Calculated properties

[BLYP] Mo2TiN3 (space group P-6m2, no. 187) (remark: doubtful: it includes the strain energy of another functional's geometry): heat of formation = -0.90 eV per atom
[LAK] ZnPb2S2Se (space group P3m1, no. 156) (remark: doubtful: it includes the strain energy of another functional's geometry): heat of formation = -0.68 eV per atom
[PET-OMat-S (machine-learned potential)] HfTiCrN3 (space group P3m1, no. 156): heat of formation = -1.34 eV per atom
[MACE-MPA-0 (machine-learned potential)] InAgNi2 (space group P-6m2, no. 187): heat of formation = 0.08 eV per atom
[GGA-PBE] GeSiCSn (space group Pmm2, no. 25): heat of formation = 0.42 eV per atom
[GGA-PBEsol] Nb3Si4C5Ge2 (space group Cm, no. 8): heat of formation = 0.02 eV per atom
[LDA] InCuAsCl (space group R3m, no. 160): heat of formation = -0.16 eV per atom
[PBE+D3(BJ)] NbSnTiTe6 (space group Cm, no. 8): heat of formation = -0.40 eV per atom
[WC] cubic perovskite calcium zirconate: heat of formation = -3.22 eV per atom [experimental value: CaZrO3 (Pnma): formation enthalpy = -1765.2 kJ/mol (298 K)]
[LDA] GaAlP2 (space group Pmc21) (remark: doubtful: it includes the strain energy of another functional's geometry): heat of formation = -0.52 eV per atom
[revPBE] ordered W0.5Mo0.5 (space group Cmmm, no. 65): heat of formation = -0.01 eV per atom
[SevenNet-l3i5 (machine-learned potential)] ordered In0.5GaAl0.5O3 (space group R3, no. 146): heat of formation = -2.02 eV per atom
[revTPSS] Al2Cu4NbTi (space group P4/mmm, no. 123) (remark: doubtful: it includes the strain energy of another functional's geometry): heat of formation = -0.19 eV per atom
[GGA-PBE] ordered Si0.5Ge0.5O2 (space group Pnc2, no. 30): heat of formation = -2.05 eV per atom
[PET-MAD-S 1.6 (machine-learned potential)] ordered Sc0.75Ga0.25N (space group Pm, no. 6): heat of formation = -1.65 eV per atom
[vdW-DF-cx] Co2PtPdO4 (space group C2/m, no. 12) (remark: doubtful: it includes the strain energy of another functional's geometry): heat of formation = -1.01 eV per atom
[BLYP] B6AlSb7 (space group R3, no. 146) (remark: doubtful: it includes the strain energy of another functional's geometry): heat of formation = 0.37 eV per atom
[PET-OMat-S (machine-learned potential)] ordered GaSb0.5PAs0.5 (space group Imm2, no. 44): heat of formation = -0.09 eV per atom
[GGA-PBEsol] Al4NiCoRu2 (space group R-3m, no. 166): heat of formation = -0.68 eV per atom
[BLYP] PbSnPt5 (space group P4/mmm, no. 123) (remark: doubtful: it includes the strain energy of another functional's geometry): heat of formation = -0.13 eV per atom
[MS2] Pt4GeSi3 (space group Pm) (remark: doubtful: it includes the strain energy of another functional's geometry): heat of formation = -0.54 eV per atom
[PBE+U] VPbKO4 (space group Pnma, no. 62): heat of formation = -2.20 eV per atom
[GGA-PBEsol] AlBiLa2O6 (space group C2/m, no. 12) (remark: doubtful: it includes the strain energy of another functional's geometry): heat of formation = -2.89 eV per atom
[GGA-PBE] ordered Sn0.5Si0.5O2 (space group P21, no. 4) (remark: doubtful: it includes the strain energy of another functional's geometry): heat of formation = -2.04 eV per atom
[LDA] Co2P (space group Fm-3m): heat of formation = -0.69 eV per atom [experimental value: Co2P (Pnma): formation enthalpy = -188 kJ/mol (298 K)]
[GGA-PBE] ordered HfPtS3.5Se0.5 (space group Cm, no. 8): heat of formation = -0.88 eV per atom
[vdW-DF-C09] CsCl-type RhMg: heat of formation = -0.41 eV per atom
[PET-OMat-S (machine-learned potential)] Zr3Mo2N5 (space group R-3m): heat of formation = -1.17 eV per atom
[PBE+D3(BJ)] SnSiO3 (space group Cm, no. 8): heat of formation = -1.89 eV per atom
[LDA] Ti2HfMoC4 (space group C2/m): heat of formation = -0.79 eV per atom
[GGA-PBE] Sn4Cd4CuAu (space group C2, no. 5): heat of formation = 0.00 eV per atom
[AM05] YZn2 (space group P63/mmc) (remark: doubtful: it includes the strain energy of another functional's geometry): heat of formation = -0.34 eV per atom [experimental value: YZn2 (Imma): formation enthalpy = -143.8 kJ/mol, or -0.4968 eV/atom (powder, 298 K, zinc vapour pressure by dew point)]